Calculated properties

Ag$_4$Sr [I4/mmm] was studied in PBEsol, where its V/N equals 22.3 A^3/atom.
Mg2ZrTiO6 [R3] was studied in N12, where its V/N equals 10.6 A^3/atom.
Within PET-OMat-S (machine-learned potential), NiCo$_2$Zr$_2$ [Immm] is found to have a V/N of 15.1 A^3/atom.
TiRb$_2$BrCl$_5$ [I4mm] was studied in PBEsol, where its V/N equals 27.6 A^3/atom.
Sn$_3$Si$_5$C$_4$Ge$_4$ [Cm] was studied in r2SCAN, where its V/N equals 17.3 A^3/atom.
Within PBEsol, Cu$_2$O (cuprous oxide) [Cmcm] is found to have a V/N of 12.8 A^3/atom. In experiments on Cu2O (Pn-3m), the volume is 12.96 Å³/atom (diffraction).
Within PET-OMat-S (machine-learned potential), RuOs$_4$CrV$_6$ [Imm2] is found to have a V/N of 13.5 A^3/atom.
Within PBEsol, ScY$_2$LaO$_6$ [Cm] is found to have a V/N of 13.5 A^3/atom.